## Ag<sub>2</sub>AsF<sub>8</sub> (C2/m)
rev-vdW-DF2 results
average volume per atom: 14.6 Å³/atom

## Ca<sub>3</sub>NiO<sub>4</sub> (R-3c)
MACE-MPA-0 (machine-learned potential) results
remark: without LO-TO splitting
highest phonon wavenumber at q = 0 (without LO–TO splitting): 561 1/cm

## CrMn<sub>2</sub>Fe (Fm-3m)
PET-OMat-S (machine-learned potential) results
average volume per atom: 11.6 Å³/atom

## Nb<sub>4</sub>Au<sub>3</sub> (P6/mmm)
PET-OMat-S (machine-learned potential) results
arithmetic mean of the Voigt and Reuss shear moduli: 52.53 GPa
Hill-averaged Young's modulus: 143.1 GPa
elastic stiffness constant C<sub>11</sub>: 249.3 GPa
elastic stiffness constant C<sub>12</sub>: 170.3 GPa
elastic stiffness constant C<sub>13</sub>: 103.0 GPa
elastic stiffness constant C<sub>33</sub>: 309.1 GPa

## PrCoSi (P4/nmm)
DFT (r2SCAN) results
remark: doubtful
average volume per atom: 19.0 Å³/atom

## CsNa<sub>2</sub>Bi (Fm-3m)
HSEsol results
average volume per atom: 33.3 Å³/atom

## MgMnCu4Zn2 (P4/mmm)
DFT (LDA) results
theoretical band gap: 0.00 eV

## In2Al2BP5 (Cm)
DFT (PBEsol) results
m<sub>h</sub>* (harmonic average over directions): 0.242 m_0

## InScZnO<sub>4</sub> (R3m), (0001)-plane biaxial strain: +1%
DFT (PBEsol) results
strain energy per atom: 2.128 meV/atom
mean in-plane stress (negative in compression): 3.120 GPa

## TiVPtS6 (Cm), -3% biaxial strain in the (010) plane
BEEF-vdW results
average volume per atom: 19.6 Å³/atom

## Nb3Te (Pm-3n)
AM05 results
E<sub>form</sub>: -0.25 eV atom⁻¹

## SiO2 (Cc)
hybrid DFT (HSE06) results
lattice parameter a: 5.102 Å
lattice constant b: 8.779 Å
lattice parameter c: 8.392 Å
theoretical density: 2.124 g/cm^3
average nearest-neighbor distance: 1.605 Å
β (conventional cell): 91.18 degrees
experiment: a = 18.49, b = 4.991 Å (single crystal, single-crystal X-ray diffraction, on the paper's own axes), density = 2.3 g/cm³ (tridymite)